| formula | symmetry | case | theory | result | experiment |
|---|---|---|---|---|---|
| Ag3AuTe2 | R32 | - | TPSSh | calculated Eg 1.58 eV | Ag3AuTe2 (cubic petzite, I4132): band gap = 0.58 eV (powder, 300 K, UV-Vis-NIR diffuse reflectance) |
| ScNi₄Cu | F4̄3m | pressurized to 6 GPa | MACE-MPA-0 (machine-learned potential) | cell volume per atom 12.3 Å3/atom | - |